Computed values

InAlN2 in Pmc21 | HSE06 | calculated minimum direct band gap: 2.56 eV | ρ_calc: 5.56 g cm⁻³ | energy above the convex hull of competing phases: 78 meV atom⁻¹ [measured: Al0.5In0.5N (alloy, wurtzite, P63mc): optical gap 2.56 eV (film, sputtered on sapphire, degenerate n-type 10^20-10^21 cm-3, Burstein-Moss shifted)]
CsCl-type barium sulfide | PBE0 | calculated minimum direct band gap: 3.22 eV | calculated band gap including spin-orbit coupling: 3.13 eV | ρ_calc: 5.04 g cm⁻³ | energy above the convex hull of competing phases: 207 meV atom⁻¹ [measured: BaS (Fm-3m): band gap 4.0 eV; BaS (NaCl structure, Fm-3m): smallest direct gap 3.94 eV (2 K, at X); BaS (phase not stated): density 4.25 g/cm³ (cubic)]
Ba3V4O13 in C2/c | r2SCANh | calculated minimum direct band gap: 4.38 eV | ρ_calc: 4.07 g cm⁻³ | energy above the convex hull of competing phases: 1 meV atom⁻¹
wolframite indium niobate | r2SCANh | calculated minimum direct band gap: 4.79 eV | calculated band gap including spin-orbit coupling: 4.67 eV | ρ_calc: 6.28 g cm⁻³ | energy above the convex hull of competing phases: -59 meV atom⁻¹
BaCrReO6 in P312 | HSE06 | calculated minimum direct band gap: 2.47 eV | calculated band gap including spin-orbit coupling: 2.35 eV
defect chalcopyrite cadmium aluminum selenide | HSE06 | calculated minimum direct band gap: 3.13 eV [measured: band gap 3.08 eV (13 K, optical energy gap)]
Zn3Zr2O7 in Cmc21 | HSE06 | calculated minimum direct band gap: 4.50 eV | ρ_calc: 5.92 g cm⁻³ | energy above the convex hull of competing phases: 120 meV atom⁻¹
Y2Ti2O7 in P21/c | HSE06 | calculated minimum direct band gap: 5.66 eV
AgMgInSe3 in Cm | HSE06 | calculated minimum direct band gap: 1.25 eV | calculated band gap including spin-orbit coupling: 1.21 eV
Ag4W5O17 in P-1 | HSE06 | calculated minimum direct band gap: 3.63 eV | ρ_calc: 7.14 g cm⁻³ | energy above the convex hull of competing phases: 15 meV atom⁻¹
RbGe3As3 in Pnma | HSE06 | calculated minimum direct band gap: 1.34 eV
In2AlN3 in Cmc21 | PBEsol | calculated minimum direct band gap: 0.95 eV
double perovskite LiLa2NbO6 | HSE06 | calculated minimum direct band gap: 5.23 eV | calculated band gap including spin-orbit coupling: 5.16 eV | ρ_calc: 6.10 g cm⁻³ | energy above the convex hull of competing phases: 12 meV atom⁻¹
ordered Mg0.5Zn0.5Se in P-4m2 | HSE06 | calculated minimum direct band gap: 2.95 eV
NaMgVO4 in Cmcm | r2SCAN+U | calculated minimum direct band gap: 4.12 eV
RbTlSiS3 in C2/m | HSE06 | calculated minimum direct band gap: 3.50 eV
CaMgB2O5 in P21/c | HSE06 | calculated minimum direct band gap: 7.30 eV | ρ_calc: 2.99 g cm⁻³ | energy above the convex hull of competing phases: -1 meV atom⁻¹
La4O4SeS2 in Amm2 | HSE06 | calculated minimum direct band gap: 3.17 eV
titanium(IV) carbonate in Pa-3 | HSE06 | calculated minimum direct band gap: 3.86 eV | ρ_calc: 2.60 g cm⁻³ | energy above the convex hull of competing phases: 29 meV atom⁻¹
MgZn4Te5 in P3m1 | HSE06 | calculated minimum direct band gap: 2.23 eV | calculated band gap including spin-orbit coupling: 1.92 eV
Mg3In2Se6 in P-3m1 | HSE06 | calculated minimum direct band gap: 1.54 eV
Sr2MgSb2 in Cmc21 | HSEsol | calculated minimum direct band gap: 1.56 eV | calculated band gap including spin-orbit coupling: 1.12 eV | ρ_calc: 4.44 g cm⁻³ | energy above the convex hull of competing phases: -33 meV atom⁻¹
calcite-type iron borate | HSE06 | calculated minimum direct band gap: 3.67 eV | ρ_calc: 4.25 g cm⁻³ | energy above the convex hull of competing phases: 2 meV atom⁻¹ [measured: density 4.28 g/cm³ (trigonal, 298 K, X-ray density)]
ZnPtO3 in R-3 | HSE06 | calculated minimum direct band gap: 3.45 eV